Computed values

Calculations on BaMo2Se3W (P21/m) with PET-MAD-S 1.6 (machine-learned potential) yield an average volume per atom of 22.9 A^3/atom.

Calculations on B4FeMo3 (Pm) with DFT (PBEsol) yield an average volume per atom of 9.7 A^3/atom.

Calculations on Bi2Ga4PSb (P-42m) with rSCAN yield an average volume per atom of 28.0 A^3/atom.

Calculations on GeSbSe (C2/m) with rev-vdW-DF2 yield an average volume per atom of 28.1 A^3/atom.

With r2SCAN meta-GGA, we obtain for HfAu4Ga (Cmmm) an average volume per atom of 17.7 A^3/atom.

With BEEF-vdW, we obtain for Ag3LaY2 (P4/mmm) an average volume per atom of 25.8 A^3/atom.

Calculations on Cd3HgP8Si2Sn2 (C2) with PET-MAD-S 1.6 (machine-learned potential) yield an average volume per atom of 23.4 A^3/atom.

With SevenNet-0 (machine-learned potential), we obtain for AlGa2InO6 (C2/c) an average volume per atom of 11.4 A^3/atom.

Calculations on Au2CuPbTe4 (Fmm2) with HSE06 hybrid DFT yield an average volume per atom of 31.1 A^3/atom.

Calculations on CsRhSe2 (R-3m) with r2SCAN meta-GGA yield an average volume per atom of 25.5 A^3/atom.

With PET-MAD-S 1.6 (machine-learned potential), we obtain for Li4ZnCdGe2S8 (Amm2) an average volume per atom of 20.5 A^3/atom.

Calculations on GeMo4Si3Zr4 (Pm) with r2SCAN meta-GGA yield an average volume per atom of 17.0 A^3/atom.

With r2SCAN meta-GGA, we obtain for K2PtH4 (P42/mnm) an average volume per atom of 18.0 A^3/atom.

Calculations on AuO2Rb (P21/m) with DFT (PBEsol) (remark: doubtful: it relaxed to a cell whose proportions differ from the given one's by over 8%) yield an average volume per atom of 21.6 A^3/atom. In experiments on AuO2Rb (Cmcm), the volume is 20.89 Å³/atom (diffraction).

With r2SCAN meta-GGA, we obtain for GeHf4Si3V4 (Amm2) an average volume per atom of 16.0 A^3/atom.

With DFT (PBEsol), we obtain for rosiaite-type lead metaantimonate an average volume per atom of 14.7 A^3/atom. In experiments on it, the volume is 14.49 Å³/atom (diffraction).